DFT results

Formula, Symmetry, Method, Theoretical band gap [eV], experiment
Bi₂HgSe₄, Cmc2₁, DFT-HSE06, 1.38, -
Ba₂MnFeO₆, R-3m, r2SCAN+U, 1.29, -
TlCdBr₃, Pnma, DFT-r2SCAN, 3.24, -
MgAuGa2, P63/mmc, DFT-r2SCAN, 0.00, -
MgPdSi, P-62m, DFT-r2SCAN, 0.00, -
CoAuSe₂Br₄, C2/c, DFT-HSE06, 1.61, -
potassium bromate (KBrO₃), R3m, DFT-r2SCAN, 4.17, -
Cu₂GaAlS₄, I-4, DFT-HSE06, 2.61, -
Ta₅PtB₄, Pmmn, DFT-PBE, 0.00, -
Cs₂CuBi, Cmcm, r2SCAN+rVV10, 1.20, -
CsSrCuC4, Cm, DFT-HSE06, 3.61, -
BaV₂F₆, P6₃/mcm, DFT-r2SCAN, 1.90, -
GaAl3P4, P63mc, r2SCANh, 2.29, -
KLiCd₃O₄, Cm, DFT-HSE06, 2.04, -
LiMoF4, P2/c, DFT-PBE, 1.25, -
BaFe₂S₃, Cmcm, r2SCAN+rVV10, 0.94, band gap 0.16 eV (Arrhenius fit of resistivity)
La2MgNi3, P63/mmc, DFT-r2SCAN, 0.00, -
PdSeS, P-1, DFT-HSE06, 1.08, PdSeS (PdS2 type): band gap 0.65 eV
Ba2YCuO4, P4/mmm, DFT-HSE06, 3.30, -
IrTeCl, P3m1, r2SCAN+D4, 1.50, -
cesium dichloroiodide (CsICl₂), R-3m, DFT-HSE06, 3.27, -
NaBaInP₂, P2₁/c, DFT-PBE, 1.13, -
Si₂O₃(CO₃), C2, r2SCAN0, 8.16, -
orthorhombic zinc germanium nitride, Pna2₁, DFT-HSE06, 3.25, band gap 3.4 eV (photoluminescence)